Te4Bi3AsSe2 in Cm, no. 8 was studied in PET-OMat-S+D3(BJ) (machine-learned potential), where its lowest optical phonon at the zone centre (negative if imaginary) equals 38.94 cm⁻¹.

Within PET-OMat-S+D3(BJ) (machine-learned potential), SbS2 in C2/m, no. 12 is found to have a volume of 22.4 Å³/atom.

HfZrCu in P4/mmm was studied in DFT (PBEsol), where its elastic constant C44 equals 74.33 GPa, its Drude plasma energy (mean over directions) equals 3.529 eV, its Drude plasma energy (in the basal plane) equals 3.738 eV, its Drude plasma energy (along c) equals 3.067 eV, its resistivity times mean free path, ρλ (mean over directions) equals 17.70 10⁻¹⁶ Ω m² and its resistivity times mean free path, ρλ (in the basal plane) equals 15.17 10⁻¹⁶ Ω m².

Al2In3P4N in Imm2, no. 44 was studied in DSH+SOC, where its calculated smallest direct gap equals 1.485 eV.

GaCu2BS4 in I-4, no. 82 was studied in DFT (PBEsol), where its elastic Debye temperature equals 442.1 K.

Within r2SCAN meta-GGA, In4As2NP in Cm (at 2 GPa) (remark: without LO-TO splitting) is found to have a highest zone-center phonon frequency of 474 cm-1.

Within r2SCAN meta-GGA, perovskite lanthanum indium oxide (uniaxial [100] strain of -0.75%) is found to have a lattice constant a of 5.905 Å, a lattice constant b of 8.272 Å, a lattice constant c of 5.750 Å, a density of 7.135 g/cm³, a mean distance to the nearest neighbour of 2.208 Å and a shortest distance from O to its first shell of neighbours of 2.159 Å. Measurements on LaInO3 (orthorhombic perovskite, Pnma) find a = 5.941, b = 8.219, c = 5.725 Å (single crystal, Pnma setting, on the paper's own axes).

Zn3MgS2Se2 in Cmm2, no. 35 was studied in r2SCAN meta-GGA, where its density equals 4.192 g/cm³, its mean distance to the nearest neighbour equals 2.392 Å, its lattice constant a equals 7.895 Å, its lattice constant b equals 7.939 Å, its lattice constant c equals 5.593 Å and its mean distance from the Mg site to its 4 nearest neighbours equals 2.485 Å.

Al2B2AsBi3 in C2 (on the lattice of Ga2B2AsBi3) was studied in DFT (PBEsol) (remark: without LO-TO splitting), where its highest zone-center phonon frequency equals 559 cm-1.

Within DFT (PBEsol), Sc3Pt2Zn in P4/mmm is found to have a Drude plasma energy (mean over directions) of 4.698 eV, a Drude plasma energy (in the basal plane) of 5.484 eV, a Drude plasma energy (along c) of 2.464 eV, a resistivity times mean free path, ρλ (mean over directions) of 12.31 10⁻¹⁶ Ω m², a resistivity times mean free path, ρλ (in the basal plane) of 9.337 10⁻¹⁶ Ω m² and a resistivity times mean free path, ρλ (along c) of 33.88 10⁻¹⁶ Ω m².

intermetallic V5Os in Cmmm, no. 65 was studied in r2SCAN meta-GGA, where its volume equals 13.2 Å³/atom.

Within GFN1-xTB (tight binding), B7NP6 in R3, no. 146 is found to have an elastic constant C13 of 64.45 GPa, an elastic constant C33 of 427.2 GPa, an elastic constant C44 of 138.3 GPa, a Poisson's ratio (Hill average) of 0.175, a Vickers hardness (empirical estimate) of 22.81 GPa and a longitudinal speed of sound in a polycrystal of 11.32 km/s.